{"formula": "BiIn3", "sg": "Fm-3m, No. 225", "case": "fixed Li3Bi cell", "xc": "PET-OMat-S (machine-learned potential)", "elastic constant C11 [GPa]": 243.6, "elastic constant C12 [GPa]": 255.5, "elastic constant C44 [GPa]": 57.89}
{"formula": "Pt", "xc": "GFN1-xTB (tight binding)", "elastic constant C11 [GPa]": 196.9, "elastic constant C12 [GPa]": 189.0, "elastic constant C44 [GPa]": -15.85, "experiment": "C11 348.7 GPa (single crystal, 300 K, inelastic X-ray scattering), C12 251 GPa (cubic, single crystal, 298 K), C44 76 GPa (fcc)"}
{"formula": "ZnPbSe2", "sg": "R-3m, No. 166", "xc": "SevenNet-l3i5 (machine-learned potential)", "elastic constant C11 [GPa]": 65.17, "elastic constant C12 [GPa]": 59.19, "elastic constant C13 [GPa]": 45.79, "elastic constant C33 [GPa]": 105.6, "elastic constant C44 [GPa]": 16.07}
{"formula": "WNa2F4Cl2", "sg": "P4/mmm, No. 123", "xc": "PET-MAD-S 1.6 (machine-learned potential)", "remark": "doubtful: it relaxed to a cell whose proportions differ from the given one's by over 8%", "elastic constant C11 [GPa]": 97.72, "elastic constant C12 [GPa]": 0.25, "elastic constant C13 [GPa]": -1.64, "elastic constant C33 [GPa]": 9.68, "elastic constant C44 [GPa]": -6.42}
{"formula": "CuTiPtMo9", "sg": "P4mm, No. 99", "xc": "MACE-MPA-0 (machine-learned potential)", "elastic constant C11 [GPa]": 183.8, "elastic constant C12 [GPa]": 244.5, "elastic constant C13 [GPa]": 178.1, "elastic constant C33 [GPa]": 277.0, "elastic constant C44 [GPa]": 44.51}
{"formula": "Al3Ge2", "sg": "P4/mbm, No. 127", "xc": "MACE-MPA-0 (machine-learned potential)", "elastic constant C11 [GPa]": 35.31, "elastic constant C12 [GPa]": 84.69, "elastic constant C13 [GPa]": 53.56, "elastic constant C33 [GPa]": 85.96, "elastic constant C44 [GPa]": 17.16}
{"formula": "body-centered cubic Au", "xc": "PET-MAD-S 1.6 (machine-learned potential)", "elastic constant C11 [GPa]": 107.0, "elastic constant C12 [GPa]": 124.8, "elastic constant C44 [GPa]": 51.38}
{"formula": "NiSi2", "sg": "Fm-3m", "xc": "GFN1-xTB (tight binding)", "elastic constant C11 [GPa]": 95.05, "elastic constant C12 [GPa]": 97.96, "elastic constant C44 [GPa]": 17.66}
{"formula": "rock-salt MgS", "sg": "Fm-3m", "xc": "revPBE", "elastic constant C11 [GPa]": 130.4}
{"formula": "WCu", "sg": "Pm-3m", "xc": "PET-OMat-S (machine-learned potential)", "remark": "doubtful: the cell is unstable against strain in DFT", "elastic constant C11 [GPa]": 109.0, "elastic constant C12 [GPa]": 279.9, "elastic constant C44 [GPa]": 127.5}
{"formula": "In6MoTa", "sg": "P4/mmm, No. 123", "xc": "SevenNet-l3i5 (machine-learned potential)", "elastic constant C11 [GPa]": 129.4, "elastic constant C12 [GPa]": 137.0, "elastic constant C13 [GPa]": 78.89, "elastic constant C33 [GPa]": 154.6, "elastic constant C44 [GPa]": 20.50}
{"formula": "Co3Cu2", "sg": "P-3m1, No. 164", "xc": "EAM (force field)", "elastic constant C11 [GPa]": 116.3, "elastic constant C12 [GPa]": 154.8, "elastic constant C13 [GPa]": 75.60, "elastic constant C33 [GPa]": 220.5, "elastic constant C44 [GPa]": -2.43}
{"formula": "Pt2CoFe", "sg": "F-43m, No. 216", "xc": "PET-OMat-S (machine-learned potential)", "elastic constant C11 [GPa]": 114.6, "elastic constant C12 [GPa]": 229.4, "elastic constant C44 [GPa]": 51.82}
{"formula": "ZnSnO2", "sg": "P4mm", "xc": "MACE-MPA-0+D3(BJ) (machine-learned potential)", "remark": "doubtful: the cell is unstable against strain in DFT", "elastic constant C11 [GPa]": 101.2, "elastic constant C12 [GPa]": 63.91, "elastic constant C13 [GPa]": 6.48, "elastic constant C33 [GPa]": 17.65, "elastic constant C44 [GPa]": -1.98}
{"formula": "RbI", "sg": "P63/mmc, No. 194", "case": "P = 1 GPa, initial structure: wurtzite", "xc": "DFT-PBEsol", "elastic constant C11 [GPa]": 16.12, "elastic constant C12 [GPa]": 18.25, "elastic constant C13 [GPa]": 3.37, "elastic constant C33 [GPa]": 37.16, "elastic constant C44 [GPa]": 1.73}
{"formula": "HfPbN2", "sg": "P3m1, No. 156", "xc": "PBE+D3(BJ)", "remark": "doubtful: the cell is unstable against strain in DFT", "elastic constant C11 [GPa]": 160.6, "elastic constant C12 [GPa]": 75.86, "elastic constant C13 [GPa]": 10.88, "elastic constant C33 [GPa]": 38.86, "elastic constant C44 [GPa]": -11.35}
{"formula": "InSb", "xc": "CHGNet 0.3.0+D3(BJ) (machine-learned potential)", "elastic constant C11 [GPa]": 50.64, "elastic constant C12 [GPa]": 52.13, "elastic constant C44 [GPa]": -6.12, "experiment": "C11 66.69 GPa (zincblende), C12 36.7 GPa (zincblende, 298 K), C44 30.19 GPa (zincblende, single crystal, 298 K, adiabatic)"}
{"formula": "cuprite-type Ag2O", "xc": "DFT (LDA)", "elastic constant C11 [GPa]": 104.5, "elastic constant C12 [GPa]": 103.8, "elastic constant C44 [GPa]": -4.90}
{"formula": "GaAu6Si2", "sg": "P-62m, No. 189", "xc": "PET-OMat-S (machine-learned potential)", "elastic constant C11 [GPa]": 118.4, "elastic constant C12 [GPa]": 119.7, "elastic constant C13 [GPa]": 104.7, "elastic constant C33 [GPa]": 136.3, "elastic constant C44 [GPa]": 0.60}
{"formula": "Al2NP", "sg": "P3m1, No. 156", "xc": "PET-OMAD-S (machine-learned potential)", "elastic constant C11 [GPa]": 160.4, "elastic constant C12 [GPa]": 85.33, "elastic constant C13 [GPa]": 84.90, "elastic constant C33 [GPa]": 212.1, "elastic constant C44 [GPa]": -1.81}
{"formula": "PdOs3Li3O8", "sg": "R-3m, No. 166", "xc": "PET-OMat-S (machine-learned potential)", "elastic constant C11 [GPa]": 36.76, "elastic constant C12 [GPa]": 136.4, "elastic constant C13 [GPa]": 74.56, "elastic constant C33 [GPa]": 131.2, "elastic constant C44 [GPa]": 14.18}
{"formula": "rocksalt VC", "sg": "Fm-3m, No. 225", "case": "fixed VN cell", "xc": "SevenNet-0 (machine-learned potential)", "elastic constant C11 [GPa]": 449.1, "elastic constant C12 [GPa]": 242.9, "elastic constant C44 [GPa]": -24.20}
{"formula": "AgNiSi4", "sg": "P4/mmm, No. 123", "xc": "SevenNet-0 (machine-learned potential)", "elastic constant C11 [GPa]": 90.35, "elastic constant C12 [GPa]": 49.00, "elastic constant C13 [GPa]": 51.92, "elastic constant C33 [GPa]": 83.00, "elastic constant C44 [GPa]": -41.77}
{"formula": "GaInSe3", "sg": "R3c, No. 161", "xc": "MACE-MPA-0 (machine-learned potential)", "elastic constant C11 [GPa]": 51.31, "elastic constant C12 [GPa]": 74.62, "elastic constant C13 [GPa]": 13.41, "elastic constant C33 [GPa]": 50.94, "elastic constant C44 [GPa]": -2.51}